KW2O5(AsO4) (P212121): calculated and measured properties

### Density
| source | value | notes |
|---|---|---|
| r2SCAN meta-GGA | 5.37 g/cm³ | calculated |
| lab | 5.457 g/cm³ | orthorhombic, calculated from X-ray cell |

### Volume
| source | value | notes |
|---|---|---|
| r2SCAN meta-GGA | 14.87 Å³/atom | calculated |
| lab | 14.65 Å³/atom | 293 K, diffraction |